HSE06@PBE gives InGa<sub>2</sub>Al<sub>3</sub>N<sub>6</sub> (space group P3m1, #156) (-2.4% biaxial strain in the (11-20) plane, other dimensions held) a calculated smallest direct gap of 2.372 eV.
DFT-PBEsol predicts that InScO<sub>3</sub> (space group R3c, #161) has a calculated band gap of 2.82 eV.
DFT-PBE gives Ag<sub>7</sub>Cu<sub>5</sub>Sn<sub>3</sub>Sb (space group Pmm2, #25) (+2.25% shear strain between [001] and [010]) a density of states within about 0.4 eV of the Fermi level of 0.268 states/eV per atom, an energy relative to the unstrained cell of 0.329 meV/atom and a shear stress of 0.301 GPa.
PBE+D3 predicts that fluorite cadmium fluoride has a lowest optical phonon at the zone centre (negative if imaginary) of 208.6 cm⁻¹, a mean electronic relative permittivity of 2.813, a long-wavelength refractive index (mean over directions) of 1.677 and a birefringence (extraordinary less ordinary index) of 0.000. In the lab, it shows an electronic permittivity of 2.4 and a refractive index of 1.56 (C1 (fluorite), at 589 nm).
HSE06@PBE predicts that BaPbSn<sub>2</sub>O<sub>6</sub> (space group Amm2, #38) (+3% biaxial strain in the (001) plane, other dimensions held) has a calculated smallest direct gap of 1.996 eV.
DFT (LDA) gives lanthanum oxyselenide (space group P-3m1, #164) (+2% uniaxial strain along [0001], other dimensions held) a mean electron effective mass of 0.80 electron masses.
DFT-PBEsol gives ordered NiGe<sub>0.25</sub>Si<sub>0.75</sub> (space group Pm, #6) a formation energy of -0.53 eV per atom.
DFT-HSE06 predicts that indium monosulfide (space group C2/m, #12) has a calculated smallest direct gap of 2.142 eV. Measurements on InS (Pnnm) find a smallest direct gap of 2.44 eV (single crystal, 300 K, optical measurements).
SevenNet-0 (machine-learned potential) predicts that B-niobium(V) oxide (-1.5% uniaxial strain along [100], other dimensions held) has an energy relative to the unstrained cell of 2.035 meV/atom and a uniaxial stress, positive in tension of -3.402 GPa.
DFT (LDA) gives Fe<sub>7</sub>Ni (space group C2/m, #12) (+2% biaxial strain in the (001) plane, other dimensions held) a mean distance to the nearest neighbour of 2.377 Å, a shortest distance from Ni to its first shell of neighbours of 2.377 Å and a longest distance from Ni to its first shell of neighbours of 2.444 Å.
DFT-r2SCAN gives ordered GaP<sub>0.5</sub>As<sub>0.5</sub> (space group Pmn2<sub>1</sub>, #31) (+2% biaxial strain in the (001) plane, other dimensions held) (remark: doubtful) a static dielectric constant of 13.1.
DFT-PBE predicts that alpha-Ta2C (space group P-3m1) (at 20 GPa) has a volume of 13.1 Å³ per atom. Measurements on Ta2C (P-3m1) at ambient pressure find a volume of 13.77 Å³/atom (293 K, diffraction).
SevenNet-0 (machine-learned potential) predicts that Sr2TiPbO6 (space group Fm-3m) (remark: without LO-TO splitting) has a highest zone-center phonon frequency of 772 cm⁻¹.
PET-OMat-S (machine-learned potential) predicts that NaGdO<sub>2</sub> (space group I4<sub>1</sub>/amd, #141) (remark: without LO-TO splitting) has a highest zone-center phonon frequency of 391 cm⁻¹.
GLLB-SC gives lead hafnate (space group Pm-3m, #221) (on the lattice of PbTiO3) a mean electron effective mass of 0.31 electron masses.
MACE-MPA-0 (machine-learned potential) gives gold dioxide (space group Fd-3m, #227) a bulk modulus of 99 GPa.
DFT-PBE gives TiWAl<sub>4</sub> (space group F222, #22) a volume of 16.0 Å³ per atom.
DFT-PBEsol gives orthorhombic PtSi (space group Pnma) (-0.75% biaxial strain in the (010) plane) a volume of 14.8 Å³ per atom. As measured, unstrained PtSi (Pnma) has a volume of 14.79 Å³/atom (diffraction).
DFT-PBEsol gives D03 triiron aluminide (at 5 GPa) a lattice constant a of 5.614 Å, a density of 7.302 g/cm³, a mean distance to the nearest neighbour of 2.431 Å, a shortest distance from Al to its first shell of neighbours of 2.431 Å, a longest distance from Al to its first shell of neighbours of 2.431 Å and a change in volume of -2.501 %. In experiments on Fe3Al (D03, Fm-3m) at ambient pressure, a = 5.793 Å (XRD). In experiments on Fe3Al (Fm-3m) at ambient pressure, the density is 6.7 g/cm³.
PBE+U predicts that BaVGe<sub>2</sub>O<sub>7</sub> (space group Cmcm, #63) has a lattice constant a of 5.577 Å, a lattice constant b of 16.08 Å and a lattice constant c of 7.410 Å.
PBE+D3(BJ) predicts that Hf<sub>2</sub>S<sub>2</sub>TeSe (space group P3m1, #156) (-1.2% biaxial strain in the (0001) plane) has a density of states within about 0.4 eV of the Fermi level of 0.179 states/eV per atom, an energy relative to the unstrained cell of 2.841 meV/atom and a mean in-plane stress, positive in tension of -1.445 GPa.
DFT-PBE gives MnFeCo<sub>6</sub> (space group P4/mmm, #123) a density of states within about 0.2 eV of the Fermi level of 1.454 states/eV per atom, a spin polarisation near the Fermi level of -19.99 % and a largest spin moment on one atom of 2.546 μB.
CHGNet 0.3.0 (machine-learned potential) gives HfZrPdPtSi₂ (space group Pmc2₁, orthorhombic) (under biaxial strain of +0.8% in the (010) plane) a volume of 16.6 Å³ per atom.
DFT-PBE gives vanadium aluminum carbide MAX phase a formation energy of -0.56 eV per atom. Experiment gives V2AlC (P63/mmc) a formation enthalpy of -188 kJ/mol (give or take 0.037, at 298 K, from a reaction's equilibrium temperature).